Calculations on monoclinic As1 Ru1 Te1 [P2₁/c, no. 14] with hybrid DFT (HSE06) yield a computed smallest direct gap of 1.850 eV.

Calculations on orthorhombic scandium monogermanide (ScGe) [Cmcm, no. 63] ((001) plane strained biaxially by -0.8%) with DFT-LDA yield a density of states within about 0.2 eV of the Fermi level of 0.503 states/eV per atom, a mean Fermi velocity of 4.462 10⁵ m/s, an energy relative to the unstrained cell of 1.775 meV/atom and a mean in-plane stress, positive in tension of -1.835 GPa.

Calculations on tetragonal Hf2 Ru1 [I4/mmm, no. 139] (fixed Ti₂Ru cell) with DFT (PBEsol) yield a phonon-limited resistivity at 300 K of 9.3 μΩ cm.

Calculations on tetragonal Al2 Se5 [I4/m, no. 87] (-1% uniaxial deformation along [100]) with evGW0@r2SCAN yield a computed smallest direct gap of 2.927 eV.

With hybrid DFT (HSE06), we obtain for trigonal La4 O9 Y2 [P3̄m1, no. 164] a volume of 15.4 Å³ per atom.

With DFT (r2SCAN), we obtain for monoclinic Br4 Hg1 Pb1 Tl2 [C2/m, no. 12] ((010) plane strained biaxially by -1.5%) (remark: without LO-TO splitting) a highest zone-center phonon of 129 cm⁻¹.

Calculations on atokite (Pd₃Sn) ((001) plane strained biaxially by +2.4%) with vdW-DF2 (remark: without LO-TO splitting) yield a highest zone-center phonon of 155 cm⁻¹.

Calculations on cubic Cr1 Ni4 Pd1 [F4̄3m, no. 216] with hybrid DFT (HSE06) (remark: not the ground state) yield a density of states within about 0.4 eV of the Fermi level of 0.462 states/eV per atom, a spin polarisation near the Fermi level of -36.62 % and a largest spin moment on one atom of 3.868 μB.

Calculations on SnHfV2S8 [P2/m] with BEEF-vdW yield a magnetic moment of 0.15 μB per atom.

Calculations on trigonal Ga1 In2 N6 Sc3 [P3m1, no. 156] with r2SCAN+D3(BJ) yield a hole mass (harmonic mean over directions) of 0.696 m_e.

Calculations on cubic B1 Hf1 Ru3 [Pm3̄m, no. 221] with DFT (PBEsol) yield a volume of 13.5 Å³ per atom.

Calculations on orthorhombic N2 Nb1 Ti1 [Pmma, no. 51] with SCAN yield a formation energy of -1.51 eV per atom.

Calculations on NiAs-type barium oxide [P6₃/mmc, no. 194] ((101̄0) plane strained biaxially by +2%) with GLLB-SC yield a computed band gap of 5.40 eV. Experimentally, unstrained BaO (Fm-3m) has a band gap of 3.9 eV.

With r2SCAN+rVV10, we obtain for tetragonal Co2 Fe1 N1 Ni1 [P4/mmm, no. 123] a volume of 10.2 Å³ per atom.

Calculations on orthorhombic ordered BaMg₁.₅Cd₀.₅Sb₂ [C222, no. 21] with hybrid DFT (HSE06) yield a volume of 30.8 Å³ per atom.

With hybrid DFT (HSE06), we obtain for triclinic Ag2 Be1 Se3 Sn1 Te1 [P1, no. 1] a density of 5.657 g/cm³, a mean distance to the nearest neighbour of 2.413 Å, a lattice constant a of 6.034 Å, a lattice constant b of 6.155 Å, a lattice constant c of 6.993 Å and a mean distance from Se to its nearest neighbour of 2.241 Å.

With optPBE-vdW, we obtain for coloradoite (mercury telluride) (+3% uniaxial deformation along [111]) a volume of 37.9 Å³ per atom. Experiment gives unstrained HgTe (F-43m) a volume of 33.70 Å³/atom (diffraction).

Calculations on InGa4As2P3 [R3m] with DFT (PBEsol) yield a volume of 22.2 Å³ per atom.

With HSE12, we obtain for tetragonal B1 C2 In2 [I4/mmm, no. 139] a computed band gap of 0.00 eV.

Calculations on Sc2O2Se [P-3m1] (-2% uniaxial strain along [0001]) with PBEsol on HSE06 bands + SOC yield an electron mobility at 300 K (mean over directions) of 59.09 cm²/(V s), an electron mobility at 300 K (along the stress) of 49.04 cm²/(V s), an electron mobility at 300 K (across the stress, on average) of 64.12 cm²/(V s), a hole mobility at 300 K (mean over directions) of 65.26 cm²/(V s), a hole mobility at 300 K (along the stress) of 13.26 cm²/(V s) and a hole mobility at 300 K (across the stress, on average) of 91.25 cm²/(V s).

With EAM (force field), we obtain for orthorhombic Ta2 Ti3 W1 [Amm2, no. 38] (remark: without LO-TO splitting) a highest zone-center phonon of 302 cm⁻¹.

Calculations on cubic Au2 Ni1 Zn1 [Fm3̄m, no. 225] with HISS (remark: without LO-TO splitting) yield a highest zone-center phonon of 187 cm⁻¹.

With DFT (PBEsol), we obtain for trigonal Mo1 N1 Zr1 [P31m, no. 157] a phonon-limited resistivity at 300 K of 35.6 μΩ cm.

With DFT (r2SCAN), we obtain for hexagonal Ag1 O2 Pd1 [P6₃/mmc, no. 194] a lattice constant a of 3.158 Å, a lattice constant c of 12.46 Å, a density of 7.598 g/cm³ and a mean distance to the nearest neighbour of 2.091 Å.

With r2SCAN-L, we obtain for rhombohedral Co1 Hf1 Ni1 Si3 [R3m, no. 160] (under 8 GPa pressure) a volume of 13.9 Å³ per atom.

Calculations on cubic Co1 Cu1 Zn1 Zr1 [F4̄3m, no. 216] with DFT (r2SCAN) (remark: without LO-TO splitting) yield a highest zone-center phonon of 237 cm⁻¹.

With r2SCAN+D3(BJ), we obtain for triclinic Ga3 In3 S2 Se1 Te3 [P1, no. 1] a lowest optical phonon at the zone centre (negative if imaginary) of 46.41 cm⁻¹.

With AM05, we obtain for cubic vanadium (V) [Im3̄m, no. 229] (-0.75% uniaxial deformation along [111]) a computed band gap of 0.00 eV. Measurements on unstrained V (Im-3m) find a band gap of 0 eV (a metal, no gap).

With SCAN, we obtain for orthorhombic Mo1 Ta1 W4 [Cmm2, no. 35] a computed band gap of 0.00 eV.

With rVV10, we obtain for MgLa2TiO6 [C2/m] (remark: doubtful: it includes the strain energy of another functional's geometry) a formation energy of -3.51 eV per atom.

Calculations on triclinic Cd5 Pb1 S4 Te2 [P1, no. 1] with PBE0 (remark: doubtful: it includes the strain energy of another functional's geometry) yield an energy of mixing from PbCd5S6 and PbCd5Te6 in the R3 structure of 9.165 meV/atom.

With DD-RSH-CAM, we obtain for Na2TlPBr6 [R-3] a computed smallest direct gap of 3.414 eV.